{"formula": "Hf1 S1 Se1", "case": "nanosheet, biaxial in-plane strain ε = -0.5%", "xc": "HSE06@PBE", "theoretical band gap [eV]": 1.45}
{"formula": "Mg1 O2 Zn1", "sg": "R3m, no. 160", "case": "(0001) biaxial strain, ε = -0.8%", "xc": "DFT (PBEsol)", "theoretical band gap [eV]": 1.56, "lab value": "Mg1 O2 Zn1 (alloy, P63mc): band gap = 4.5 eV (film)"}